{"formula": "CaSnO2", "case": "sheet", "xc": "GGA-PBE", "lattice parameter a [Å]": 4.413, "length of lattice vector b [Å]": 7.298, "average nearest-neighbour interatomic distance [Å]": 2.157, "vertical height h between the lowest and highest atoms [Å]": 2.027, "minimum first-shell coordination distance d_min of Sn [Å]": 2.115, "largest Sn–ligand distance in the first coordination shell [Å]": 2.336}
{"formula": "PbSSeZn", "sg": "P3m1, trigonal", "xc": "r2SCAN meta-GGA", "ρ [g cm⁻³]": 5.754, "average nearest-neighbour interatomic distance [Å]": 2.552, "lattice parameter a [Å]": 4.000, "cell parameter along the c axis [Å]": 15.97, "average Pb-site bond length (4 nearest neighbors) [Å]": 2.908}
{"formula": "Cl6K3Sc", "sg": "Fm-3m, cubic", "xc": "r2SCAN meta-GGA", "mean atomic volume [Å^3/atom]": 31.3}
{"formula": "delta-NTi", "case": "+1.5% uniaxial strain parallel to [111]", "xc": "PET-OMAD-S (machine-learned potential)", "mean atomic volume [Å^3/atom]": 9.3, "measured": "unstrained NTi (Fm-3m): volume 9.51 Å³/atom (diffraction)"}
{"formula": "Mg10PbZn", "sg": "P-62m, hexagonal", "case": "(0001) in-plane biaxial strain of -0.75%", "xc": "GGA-PBEsol", "lattice parameter a [Å]": 5.454, "cell parameter along the c axis [Å]": 10.19, "ρ [g cm⁻³]": 3.263, "average nearest-neighbour interatomic distance [Å]": 3.064, "minimum first-shell coordination distance d_min of Zn [Å]": 3.030, "largest Zn–ligand distance in the first coordination shell [Å]": 3.149}
{"formula": "Ir2La", "sg": "Fd-3m, cubic", "case": "+2.4% uniaxial deformation along [110], cell otherwise fixed", "xc": "GGA-PBEsol", "strain-induced change in total energy [meV atom⁻¹]": 9.470, "uniaxial stress (+ tensile, − compressive) [GPa]": 6.642}
{"formula": "O5SnW", "sg": "Pm, monoclinic", "case": "(001) in-plane biaxial strain of +1.6%", "xc": "HSE06 hybrid DFT", "computed VBM–CBM gap [eV]": 1.71}
{"formula": "HfO2", "sg": "P42/nmc, tetragonal", "xc": "SCAN", "remark": "doubtful: it includes the strain energy of another functional's geometry", "enthalpy of formation [eV atom⁻¹]": -3.87, "measured": "HfO2 (monoclinic, P21/c): formation enthalpy -1144.7 kJ/mol (298 K)"}
{"formula": "Ge7Si9", "sg": "Pm, monoclinic", "case": "(010) in-plane biaxial strain of +2.4%, no out-of-plane cell relaxation", "xc": "Tersoff (force field)", "strain-induced change in total energy [meV atom⁻¹]": 15.55, "mean in-plane stress (negative in compression) [GPa]": 4.662}
{"formula": "fluorite IrO2", "xc": "r2SCAN meta-GGA", "enthalpy of formation [eV atom⁻¹]": -0.51, "measured": "IrO2 (P42/mnm): formation enthalpy -240.2 kJ/mol"}
{"formula": "GdOs2Si2", "sg": "I4/mmm, tetragonal", "xc": "r²SCAN+rVV10", "total magnetic moment per atom [μ_B/atom]": 1.44}
{"formula": "zinc-blende CdSe", "sg": "F-43m", "case": "-0.5% uniaxial strain along [110]", "xc": "rVV10", "strain-induced change in total energy [meV atom⁻¹]": 0.116, "uniaxial stress (+ tensile, − compressive) [GPa]": -0.190}